Computed values

rhombohedral praseodymium aluminate [R-3c] by DFT-PBE => volume 11 Å³ per atom [observed: volume = 10.78 Å³/atom (diffraction)]
CsK2Ag3Sb2 [R-3m] by r²SCAN+rVV10 => density 5.09 g/cm³, energy above competing phases -20 meV/atom, cohesive energy 2.64 eV/atom
tetragonal CuHLaSi [P4/nmm] by DFT-r2SCAN => net magnetic moment 0.0 μB per atom
tetragonal O4RuTi [I4_1md] by DFT-r2SCAN => computed band gap 0.0 eV
orthorhombic BiClO2Sr [Cmcm] by an optimally tuned hybrid (PBE-based, with a spin-orbit correction) => computed excess of the least direct gap over the band gap, by the optimally tuned hybrid 0.07 eV
orthorhombic AgF5Fe2O [Imm2] by r²SCAN+U => lead of the best altermagnetic order over the best other 37.0 meV per magnetic atom, mean altermagnetic splitting 0.015 eV, largest altermagnetic splitting 0.08 eV
Na3AsF6 [Aem2] by r²SCAN+rVV10, harmonic => lowest optical phonon at Γ (negative if imaginary) by r2SCAN 29 cm⁻¹, highest phonon at Γ without the LO shift by r2SCAN 675 cm⁻¹, lowest phonon among the waves that double the cell (negative if imaginary) by r2SCAN 16 cm⁻¹, most imaginary phonon (negative, or 0 if there is none) by r2SCAN 0 cm⁻¹, top of the phonon spectrum by r2SCAN 696 cm⁻¹, mean phonon frequency by r2SCAN 248 cm⁻¹
tetragonal Bi2BrGdO4 [P4/mmm] by DFT-HSE06 => computed least direct gap 2.89 eV, density 8.45 g/cm³
Ta4Co3Sn4 [P-43m], no spin by DFT-r2SCAN => formation energy -0.1 eV per atom
rhombohedral Fe9Si8Y2 [R-3m] by DFT-r2SCAN => net magnetic moment 0.0 μB per atom
GdHSe [P-6m2] by DFT-PBE => largest atomic moment 6.78 μB, magnetisation 0.00 T, lead of parallel spins over the best other order -4 meV per magnetic atom
tetragonal TlInTe2 [I4/mcm] by HSEsol => formation energy -0.4 eV per atom
tetragonal AsBaFMg [P4/nmm], start: HSE06 by GW (G₀W₀@HSE06) => computed band gap 3.0 eV
monoclinic B2CaH4O6 [C2/c] by r²SCAN+rVV10 => computed band gap 6.4 eV
rhombohedral CeMgNP [R-3m] by DFT-HSE06 => computed band gap 1.8 eV
MnPd2O3 [Ama2] by DFT-r2SCAN => formation energy -1.0 eV per atom
tetragonal Br6Cs2KSc [I4/m] by r²SCAN+rVV10 => volume 37 Å³ per atom
orthorhombic Be4MgO5 [Cmc2_1] by DFT-r2SCAN => formation energy -2.9 eV per atom
Ba3Dy4O9 [R-3c] by DFT-HSE06 (remark: 4f levels left out) => computed band gap 5.2 eV
Tl2BaHgSe4 [I222] by r²SCAN+rVV10 => net magnetic moment 0.0 μB per atom
cubic Ba2O6PaY [Fm-3m] by DFT-r2SCAN => formation energy -3.6 eV per atom
BaMoF5 [C2/c] by r²SCAN+U => computed band gap 3.9 eV
tetragonal N4Ta3Zr5 [P4mm] by DFT-r2SCAN => net magnetic moment 0.0 μB per atom
monoclinic copper(II) chloride [C2/c] by a study of an altermagnet's splitting in HSE06 (with r²SCAN+rVV10's k-mesh correction) => mean altermagnetic splitting in HSE06 0.027 eV
hexagonal B2EuRh3 [P6/mmm] by DFT-PBE => net magnetic moment 1.1 μB per atom [observed: B2EuRh3 (phase not stated): saturation moment per atom = 0.0933 μB (ground state)]
1T-HfS2 [P-3m1] by r²SCAN+rVV10 => density 6.00 g/cm³, energy above competing phases -87 meV/atom, cohesive energy 6.09 eV/atom [observed: density = 6 g/cm³ (hexagonal)]
hexagonal GaMgY [P-62m] by DFT-r2SCAN => shear modulus 53 GPa, Young's modulus 126 GPa
Rb2O [P-6] by DFT-r2SCAN => electronic permittivity by r2SCAN 3.34
orthorhombic Ag2Fe2MgS5 [Cmc2_1] by DFT-r2SCAN => net magnetic moment 0.0 μB per atom
cubic AlHfMn2 [Fm-3m] by DFT-r2SCAN => net magnetic moment 1.3 μB per atom
trigonal C4ReScTiW [P3m1] by DFT-r2SCAN => formation energy -0.5 eV per atom
rhombohedral strontium oxide [R3m] by DFT-r2SCAN => volume 20 Å³ per atom [observed: SrO (Fm-3m): volume = 14.99 Å³/atom (diffraction)]